First-principles data

BaGe2As2 (space group P42mc, No. 105)
functional: r²SCAN
remark: without LO-TO splitting
highest zone-center phonon: 272 cm-1

PbO (lead(II) oxide) (space group Pbcm, No. 57)
functional: HSE06
remark: without LO-TO splitting
highest zone-center phonon: 478 cm-1

Rb2PdAs2 (space group Cmcm, No. 63)
functional: r²SCAN+rVV10
remark: without LO-TO splitting
highest zone-center phonon: 289 cm-1

TiOF2 (titanium oxyfluoride) (space group Cc, No. 9)
functional: r²SCAN+rVV10
remark: without LO-TO splitting
highest zone-center phonon: 976 cm-1

ZnIBr2Cl (space group C2/c, No. 15)
functional: r²SCAN+rVV10
remark: without LO-TO splitting
highest zone-center phonon: 299 cm-1

CaCN2 (calcium cyanamide) (space group R-3m, No. 166)
functional: HSE06
remark: without LO-TO splitting
highest zone-center phonon: 2089 cm-1
expt.: highest zone-centre phonon 2031 cm⁻¹ (powder, IR absorption)

LiAlGeO4 (space group P6422)
functional: r²SCAN+rVV10
remark: without LO-TO splitting
highest zone-center phonon: 1000 cm-1

Na3Li(SO4)2 (space group P-3m1, No. 164)
functional: r²SCAN+rVV10
remark: without LO-TO splitting
highest zone-center phonon: 1243 cm-1

Rb2CuScBr6 (space group Fm-3m, No. 225)
functional: r²SCAN
remark: without LO-TO splitting
highest zone-center phonon: 229 cm-1

Cs2O2 (space group Immm)
functional: HSE06
remark: without LO-TO splitting
highest zone-center phonon: 874 cm-1
expt.: highest zone-centre phonon 742 cm⁻¹ (by Raman scattering)

Cs2LiScF6 (space group Fm-3m, No. 225)
functional: r²SCAN
remark: without LO-TO splitting
highest zone-center phonon: 459 cm-1

Ag2GaBSe4 (space group Pc, No. 7)
functional: r²SCAN+rVV10
remark: without LO-TO splitting
highest zone-center phonon: 578 cm-1

Ba5O4(O2) (space group Cm, No. 8)
functional: PBEsol
remark: without LO-TO splitting
highest zone-center phonon: 921 cm-1

YB3O6 (yttrium metaborate) (space group P-6c2, No. 188)
functional: r²SCAN
remark: without LO-TO splitting
highest zone-center phonon: 1535 cm-1

Na5Sr4Nb7O24 (space group R3)
functional: r²SCAN
remark: without LO-TO splitting
highest zone-center phonon: 893 cm-1

LaTe2O5Cl (space group Amm2)
functional: r²SCAN+rVV10
remark: without LO-TO splitting
highest zone-center phonon: 690 cm-1

Sc(SCN)Cl2 (space group Pmc21, No. 26)
functional: r²SCAN+rVV10
remark: without LO-TO splitting
highest zone-center phonon: 2158 cm-1

Zn(HCO2)(OH) (space group Cc, No. 9)
functional: r²SCAN
remark: without LO-TO splitting
highest zone-center phonon: 3760 cm-1

AgScP2S6 (space group P-31c, No. 163)
functional: r²SCAN+D4
remark: without LO-TO splitting
highest zone-center phonon: 569 cm-1

MgZnO2 (space group Pna21)
functional: r²SCAN
remark: without LO-TO splitting
highest zone-center phonon: 578 cm-1

Ba3P6O6N8 (space group P-3, No. 147)
functional: HSE06
remark: without LO-TO splitting
highest zone-center phonon: 1253 cm-1

ThOBr2 (space group P21/m, No. 11)
functional: r²SCAN
remark: without LO-TO splitting
highest zone-center phonon: 496 cm-1

Mg2TiO4 (magnesium orthotitanate) (space group Cmmm, No. 65)
functional: r²SCAN
remark: without LO-TO splitting
highest zone-center phonon: 658 cm-1
expt.: Mg2TiO4 (alloy, Fd-3m): highest zone-centre phonon 728 cm⁻¹ (Raman spectroscopy)

AgVO3 (silver metavanadate) (space group R3c, No. 161)
functional: r²SCAN
remark: without LO-TO splitting
highest zone-center phonon: 886 cm-1
expt.: AgVO3 (C2/c): highest zone-centre phonon 930 cm⁻¹ (powder, ATR-FTIR)

LiSCN (space group C2/m)
functional: r²SCAN+rVV10
remark: without LO-TO splitting
highest zone-center phonon: 2109 cm-1

rock salt sodium fluoride
functional: r²SCAN
remark: without LO-TO splitting
highest zone-center phonon: 262 cm-1
expt.: highest zone-centre phonon 250.5 cm⁻¹

SrHg(SCN)4 (space group I222, No. 23)
functional: r²SCAN
remark: without LO-TO splitting
highest zone-center phonon: 2157 cm-1

KClF2 (space group P4/mmm, No. 123)
functional: HSE06
remark: without LO-TO splitting
highest zone-center phonon: 507 cm-1

Sr2GeO4 (strontium orthogermanate) (space group Pna21, No. 33)
functional: r²SCAN
remark: without LO-TO splitting
highest zone-center phonon: 793 cm-1

BaAg2S2 (space group P-3m1, No. 164)
functional: r²SCAN
remark: without LO-TO splitting
highest zone-center phonon: 255 cm-1

Na7(HPO4)2(PO4) (space group Pc)
functional: r²SCAN
remark: without LO-TO splitting
highest zone-center phonon: 3211 cm-1

ThZnSbP (space group P3m1)
functional: HSE06
remark: without LO-TO splitting
highest zone-center phonon: 301 cm-1